MnBi(11-20) surface (space group P6_3/mmc), 4.2 Å thin film
functional: LDA
magnetic moment: 1.50 μ_B/atom

TiReFeCo (space group P4mm)
functional: GGA-PBEsol
magnetic moment: 0.57 μ_B/atom

TiMoFe2 (space group P4/mmm), (110) surface, 6.3 Å film
functional: LDA
magnetic moment: 0.11 μ_B/atom

NaNdS2(11-20) surface (space group R-3m), 4.1 Å thin film
functional: r²SCAN
magnetic moment: 0.75 μ_B/atom

Cr3S4 (space group C2/m)
functional: GGA-PBE
remark: not the ground state
magnetic moment: 1.11 μ_B/atom

CrSBr (space group Pmmn), sheet, 1 layer
functional: LDA
magnetic moment: 1.00 μ_B/atom

CoNiAl2(110) surface (space group P4/mmm), 6.1 Å thin film
functional: LDA
magnetic moment: 0.01 μ_B/atom

Mn3Fe2Pt3Ni4 (space group Pm)
functional: GGA-PBEsol
remark: not the ground state
magnetic moment: 1.31 μ_B/atom

Mn2Fe2Co(100) surface (space group C2/m), 17.2 Å thin film
functional: r²SCAN
magnetic moment: 2.21 μ_B/atom

CdI2-type CoO2, 2D slab, number of layers: 3
functional: r²SCAN+rVV10
magnetic moment: 0.33 μ_B/atom

Mn3Co3AsSbP (space group P-6)
functional: GGA-PBE
magnetic moment: 1.06 μ_B/atom

VO2, film, in (100) orientation,, ca. 9 Å thick, outermost oxygen exchanged for sulfur
functional: GGA-PBE
magnetic moment: 0.33 μ_B/atom

MnCoSi(010) surface (space group Pnma), 7.1 Å thin film
functional: r²SCAN
magnetic moment: 1.38 μ_B/atom

Ta3Co3Ge2Si (space group P-62m)
functional: GGA-PBE
magnetic moment: 0.15 μ_B/atom

FeTa2O6(100) surface (space group P4_2/mnm), 4.8 Å thin film
functional: GGA-PBEsol
magnetic moment: 0.44 μ_B/atom

NiAs-type CrTe (space group P63/mmc)
functional: LDA
magnetic moment: 1.60 μ_B/atom
observed: saturation moment per atom = 1.15 μB (NiAs type)

EuSrO2 (space group P4/mmm), (110) surface, 5.1 Å film
functional: GGA-PBE
magnetic moment: 1.72 μ_B/atom

Co2CuAl(001) surface (space group C2/c), 4.1 Å thin film
functional: GGA-PBEsol
magnetic moment: 0.64 μ_B/atom

Co2NiGe (space group Fm-3m), (110) surface, 5.9 Å film
functional: GGA-PBEsol
magnetic moment: 0.63 μ_B/atom

ZnO, (110) film, about 9 Å thick, with Ni for the outermost Zn
functional: GGA-PBEsol
magnetic moment: 0.33 μ_B/atom

L12 NiPt3 (space group Pm-3m)
functional: AM05
magnetic moment: 0.24 μ_B/atom

CrFeCoSi(110) surface (space group F-43m), 8.0 Å thin film
functional: revPBE
remark: doubtful
magnetic moment: 1.07 μ_B/atom

RuVO3 (space group R3c)
functional: LDA
magnetic moment: 0.19 μ_B/atom

SrCo2As2(101) surface (space group I4/mmm), 11.3 Å thin film
functional: GGA-PBE
magnetic moment: 0.00 μ_B/atom

FeCoNi(100) surface (space group I4mm), 4.9 Å thin film
functional: GGA-PBEsol
magnetic moment: 1.71 μ_B/atom

CoPtNi (space group Imm2)
functional: vdW-DF-cx
magnetic moment: 0.93 μ_B/atom

CrS2(110) surface (space group I-42d), 9.0 Å thin film
functional: GGA-PBE
magnetic moment: 0.67 μ_B/atom

FeCoSi2(100) surface (space group P2_1), 4.4 Å thin film
functional: GGA-PBEsol
magnetic moment: 0.50 μ_B/atom

MnCo3 (space group Pm-3m)
functional: GGA-PBE
remark: doubtful: the run may have ended in a false, metastable or unconverged electronic or spin state
magnetic moment: 0.01 μ_B/atom
observed: Co0.75Mn0.25 (alloy, Fm-3m): saturation moment per atom = 0.5 μB (magnetisation)

CrTaO4(110) surface (space group I4_1md), 9.3 Å thin film
functional: PBE+U
magnetic moment: 0.50 μ_B/atom

TiBrCl(100) surface (space group P4/nmm), 11.0 Å thin film
functional: vdW-DF-C09
magnetic moment: 0.67 μ_B/atom

PtNiCu2(010) surface (space group C2/m), 6.6 Å thin film
functional: GGA-PBEsol
magnetic moment: 0.11 μ_B/atom